First-principles data

| Crystal | Space group | Method | Volume [A^3/atom] | experiment |
|---|---|---|---|---|
| triclinic Te$_2$Se | P1 | PBE | 32.2 | - |
| 3R-WS$_2$ | - | MACE-MPA-0+D3(BJ) (machine-learned potential) | 17.7 | volume 17.74 Å³/atom (diffraction) |
| tetragonal TiVMnCo | P4mm | PBE | 12.5 | - |
| Sn4Si3Ge | Cm | PBE | 28.3 | - |
| trigonal Zn$_2$PI | P3m1 | r2SCAN | 26.2 | - |
| tetragonal TcNi | P4/mmm | AM05 | 12.1 | - |
| cubic ordered SrSe$_{0.25}$S$_{0.75}$ | Pm-3m | PET-OMat-S+D3(BJ) (machine-learned potential) | 27.7 | - |
| orthorhombic Pb$_2$ZrTiO$_6$ | Amm2 | PBEsol | 13.5 | - |
| α-quartz GeO$_2$ | - | LDA | 12.4 | volume 13.54 Å³/atom (298 K, diffraction) |
| orthorhombic TaVSi$_4$ | F222 | PBE | 13.9 | - |
| orthorhombic Li$_2$La$_2$Si$_3$ | Cmcm | PBEsol | 20.3 | - |
| tetragonal HfZr$_2$TiO$_8$ | I-4 | r2SCAN | 11.0 | - |